Simulation summary

We ran vdW-DF3-opt2 on the (11-20) surface of Ga$_4$BAs$_3$Sb$_2$ (R3m) (d$_{slab}$ = 6.0 Å) (remark: doubtful: the gap is so narrow that the bands may be crossed or inverted) and found that its calculated min. direct gap is 0.161 eV.
When the (110) surface of germanium ditelluride (GeTe$_2$) (I-42d) (d$_{slab}$ = 20.5 Å) is calculated with DFT (r2SCAN), the calculated min. direct gap is 0.293 eV.
When the (010) surface of Cd2ZnSe3 (Imm2) (6.3 Å film) is calculated with HSE12, the calculated min. direct gap is 2.646 eV. In the lab, bulk Cd2ZnSe3 (alloy, P63mc) shows a band gap of 1.99 eV (295 K, photoluminescence).
We ran HSE12 on a freestanding sheet of Pb$_2$Bi$_2$S$_5$ (P-3m1) (layer count 1) and found that its calculated min. direct gap is 1.562 eV.
When the (010) surface of In$_3$Ga$_2$P$_3$Sb$_2$ (Cm) (d$_{slab}$ = 4.2 Å) is calculated with hybrid DFT (HSE06), the calculated min. direct gap is 2.341 eV.
We ran hybrid DFT (HSE06) on the (010) surface of Hg3S2Se (Cc) (6.3 Å film) and found that its calculated min. direct gap is 1.617 eV.
We ran hybrid DFT (HSE06) on the (100) surface of AgCd2GaS4 (I-42m) (14.4 Å film) and found that its calculated min. direct gap is 2.197 eV. As measured, bulk AgCd2GaS4 (orthorhombic, Pmn21) has an optical gap of 2.15 eV (300 K).
When the (11-20) surface of Ba$_2$AuO$_2$Br (R-3m) (d$_{slab}$ = 8.6 Å) is calculated with DFT (r2SCAN), the calculated min. direct gap is 2.476 eV.
We ran hybrid DFT (HSE06) on the (110) surface of CsVCl$_6$ (F-43m) (d$_{slab}$ = 10.6 Å) and found that its calculated min. direct gap is 2.044 eV.
When the (001) surface of SrHN (Cmcm) (d$_{slab}$ = 8.1 Å) is calculated with HISS, the calculated min. direct gap is 2.677 eV.
We ran hybrid DFT (HSE06) on Zn2NBr (Pna21) and found that its calculated min. direct gap is 3.342 eV. Experiment gives it a band gap of 3.28 eV.
When the (100) surface of PoGa2Se4 (I4/m) (11.3 Å film) is calculated with N12-SX, the calculated min. direct gap is 2.040 eV.